Simulation summary

formula; symmetry; system; functional; remark; result; expt.
CGe7; #25; -; PET-OMat-S (machine-learned potential); -; formation energy from the elements 0.26 eV per atom; -
Cd3Cl2O2 (001); #14; 14.9 Å thick layer; DFT (PBEsol); -; electron affinity 4.87 eV; -
O6V2Zn; #5; palladium substituting for zinc, 1 of 4 replaced; r2SCAN meta-GGA; doubtful: this method may have relaxed the cell to another structure than the given one; "computed largest E_g near the Fermi energy 1.348 eV; computed ε(lowest unoccupied) − ε(highest occupied) 1.348 eV"; undoped O6V2Zn (C2/m): band gap 2.09 eV (powder, diffuse reflectance)
Pt2Se8SnTi; #12; -; r2SCAN+rVV10; -; average DOS within approximately ±0.4 eV of the Fermi level 0.224 states/eV per atom; -
La6PtZn5; #12; -; r2SCAN meta-GGA; -; average DOS within approximately ±0.4 eV of the Fermi level 0.789 states/eV per atom; -
Cu2SSe2Si; #36; -; DFT (PBEsol); -; formation energy from the elements -0.33 eV per atom; -
DyGdO8V2; #119; -; PBE0; -; net magnetic moment μ 1.00 μB per atom; -
Ir3LaNi2; #191; palladium substituting for nickel, 1 of 12 replaced; PET-OMat-S (machine-learned potential); -; substitution energy E_sub 0.21 eV; -